{"formula": "hexagonal InScSe3", "sg": "P63/mmc", "xc": "LDA", "volume per atom [Å^3/atom]": 26}
{"formula": "trigonal WSSe", "sg": "P-3m1", "xc": "PBE+D3(BJ)", "volume per atom [Å^3/atom]": 19}
{"formula": "cubic Mg7Ti", "sg": "Fm-3m", "xc": "MACE-MPA-0 (machine-learned potential)", "volume per atom [Å^3/atom]": 22}
{"formula": "hexagonal WTiSi2", "sg": "P-6m2", "xc": "PBE", "volume per atom [Å^3/atom]": 15}
{"formula": "trigonal In2Ag4Cl5Br", "sg": "P3m1", "case": "under biaxial strain of +2% in the (10-10) plane", "xc": "SevenNet-0 (machine-learned potential)", "volume per atom [Å^3/atom]": 32}
{"formula": "fluorite-type mercuric fluoride", "xc": "PBEsol", "volume per atom [Å^3/atom]": 14, "measured": "volume = 14.17 Å³/atom (diffraction)"}
{"formula": "monoclinic Co2NbOsO7", "sg": "Cc", "xc": "PBE+U", "volume per atom [Å^3/atom]": 13}
{"formula": "hexagonal close-packed aluminum", "xc": "PET-MAD-S 1.6 (machine-learned potential)", "volume per atom [Å^3/atom]": 16, "measured": "Al (Fm-3m): volume = 16.60 Å³/atom (diffraction)"}